DFT results

| Formula | Symmetry | Case | Theory | Remark | Result | experiment |
|---|---|---|---|---|---|---|
| orthorhombic Ag₄In₂SnSb | Pmm2, no. 25 | external pressure of 4.5 GPa | PBE | - | longest distance from Sn to its first shell of neighbours 3.231 Å; change in volume -6.742 % | - |
| rocksalt titanium nitride | Fm3̄m, no. 225 | - | LDA | - | density of states at the Fermi level 0.395 states/eV per atom; mean Fermi velocity 7.506 10⁵ m/s | - |
| hexagonal Hf₂N₂S | P6₃/mmc, no. 194 | - | PBEsol | without LO-TO splitting | highest zone-center phonon frequency 634 cm⁻¹ | - |
| monoclinic In₆Se₇ | P2₁/m, no. 11 | under uniaxial strain of +1% in the [100] direction | PET-OMAD-S (machine-learned potential) | - | energy relative to the unstrained cell 0.365 meV/atom; uniaxial stress, positive in tension 0.437 GPa | - |
| tetragonal ZrTaSi₂ | P4/mmm, no. 123 | - | r2SCAN | - | density 7.520 g/cm³; mean distance to the nearest neighbour 2.617 Å; lattice constant a 3.722 Å; lattice constant c 5.235 Å; mean distance from the Zr site to its 6 nearest neighbours 2.627 Å | - |
| CoNiSi2 | Pmm2 | - | AM05 | - | net magnetic moment 0.1 μB per atom | - |
| orthorhombic ordered PdGe₀.₅Si₀.₅ | Pmc2₁, no. 26 | - | PBEsol | - | formation energy -0.5 eV per atom | - |
| orthorhombic InGaAlN₃ | Cmc2₁, no. 36 | external pressure of 5 GPa | PBEsol | - | mean electron effective mass 0.18 electron masses | - |
| RuIr | P-6m2 | -2% biaxial strain in the (0001) plane | PBE | - | volume 14 Å³ per atom | - |
| rhombohedral Sb₂Te₃ (antimony(III) telluride) | R3̄m, no. 166 | - | LDA | - | volume 31 Å³ per atom | volume = 31.97 Å³/atom (302 K, diffraction) |
| cubic LaInO₃ (lanthanum indate) | Pm3̄m, no. 221 | - | PBEsol | - | computed band gap 1.9 eV | - |
| tetragonal In₂O₃ (indium(III) oxide) | P4̄m2, no. 115 | - | r2SCAN | - | volume 14 Å³ per atom | In2O3 (R-3c): volume = 12.61 Å³/atom (diffraction) |
| cubic CsHgF₃ | Pm3̄m, no. 221 | lattice fixed to that of CsPbF₃ | PW91 | - | computed smallest direct gap 1.785 eV | - |
| rhombohedral CoNi₂Pd₂ | R3m, no. 160 | - | AM05 | - | net magnetic moment 0.8 μB per atom | - |
| rhombohedral IrRhCo₂ | R3̄m, no. 166 | [0001], [11̄00] shear strain component = +1.5% | vdW-DF2 | - | net magnetic moment 1.2 μB per atom | - |
| orthorhombic ordered SnZr₀.₅Ti₀.₅O₃ | Pmm2, no. 25 | under uniaxial strain of -3% in the [010] direction | rev-vdW-DF2 | doubtful | hole mass (harmonic mean over directions) 0.476 m_e | - |